DFT results

DFT (PBEsol) run on ZrRhNiIn (space group F-43m, #216), neutral Rh monovacancy, calculated in a cell of 32 atoms finished: density of states within about 0.4 eV of the Fermi level = 0.752 states/eV per atom
TASK run on Pt3AuZn2 (space group P4/mmm) finished: density of states within about 0.2 eV of the Fermi level = 0.282 states/eV per atom
HSE03 run on calcium molybdate (space group P4/nbm, #125) finished: calculated band gap = 4.25 eV [lab value: CaMoO4 (tetragonal scheelite, I41/a): band gap 3.79 eV (powder, UV-vis diffuse reflectance)]
DFT (r2SCAN) run on Sr6MgAg (space group I4/mmm) finished: calculated band gap = 0.00 eV